Compound & Symmetry & System & experimental value & Theory & Remark & Result \\
\hline
WMoS2Se2 & P3m1 & +2% biaxial strain in the (0001) plane, other dimensions held & WMoS2Se2 (alloy, P63/mmc): optical gap 1.74 eV (nanostructure, UV-Vis absorbance) & r2SCAN+rVV10 & doubtful: the gap is so narrow that the bands may be crossed or inverted & calculated band gap 0.12 eV \\
InSbTe3 & Cc & - & - & PBE & - & crystal density 5.344 g/cm³; mean NN distance 2.839 Å; a-axis length 11.97 Å; unit-cell edge length b 8.166 Å; lattice parameter c 8.135 Å; lattice parameter β (conventional cell) 104.5 degrees \\